[GGA-PBEsol] cubic CaAuBi: lattice constant a = 6.854 Å, density = 9.201 g/cm³, mean distance to the nearest neighbour = 2.968 Å; vs lab value: a = 6.851 Å (diffraction)
[PBE+D3(BJ)] AlPS2Te2 [C2]: lattice constant a = 8.375 Å, lattice constant b = 9.490 Å, lattice constant c = 5.993 Å, density = 3.668 g/cm³, mean distance to the nearest neighbour = 2.249 Å, β of the conventional cell = 134.2 °
[GGA-PBE] theta-Al2O3 [C2/m], ε_biax = +2% in the (001) plane: lattice constant a = 12.17 Å, lattice constant b = 3.000 Å, lattice constant c = 5.626 Å, density = 3.403 g/cm³, mean distance to the nearest neighbour = 1.812 Å, shortest distance from O to its first shell of neighbours = 1.772 Å; vs lab value: Al2O3 (C2/m): a = 11.854, b = 2.904, c = 5.622 Å (neutron powder diffraction, on the paper's own axes); unstrained Al2O3 (θ, C2/m): density 3.56 g/cm³ (293 K)
[r²SCAN] KLuS2 [R-3m], ε_biax = +1.5% in the (10-10) plane: lattice constant a = 3.943 Å, lattice constant c = 22.24 Å, density = 4.577 g/cm³, mean distance to the nearest neighbour = 2.826 Å, shortest distance from K to its first shell of neighbours = 3.200 Å, longest distance from K to its first shell of neighbours = 3.209 Å; vs lab value: unstrained KLuS2 (R-3m): a = 3.949 Å (X-ray diffraction)
[GGA-PBEsol] VSnSe4, nanosheet, uniaxial strain of +0.5% in the sheet plane, transverse to the shortest primitive vector: lattice constant a = 3.475 Å, lattice constant b = 6.598 Å, mean distance to the nearest neighbour = 2.526 Å, height between the outermost atoms = 3.112 Å, shortest distance from Se to its first shell of neighbours = 2.476 Å, longest distance from Se to its first shell of neighbours = 2.724 Å
[rev-vdW-DF2] Al2NP [P-6m2]: lattice constant a = 3.615 Å, lattice constant c = 7.171 Å, density = 2.024 g/cm³, mean distance to the nearest neighbour = 2.087 Å
[r²SCAN] Sr2ZrTiO6 [Pmm2], at 2 GPa: lattice constant a = 4.028 Å, lattice constant b = 7.974 Å, lattice constant c = 4.087 Å, density = 5.191 g/cm³, mean distance to the nearest neighbour = 2.093 Å, shortest distance from Sr to its first shell of neighbours = 2.689 Å
[PBE+D3(BJ)] BiAuH2F2 [R3m]: lattice constant a = 3.491 Å, lattice constant c = 26.01 Å, mean distance from the Bi site to its 7 nearest neighbours = 2.256 Å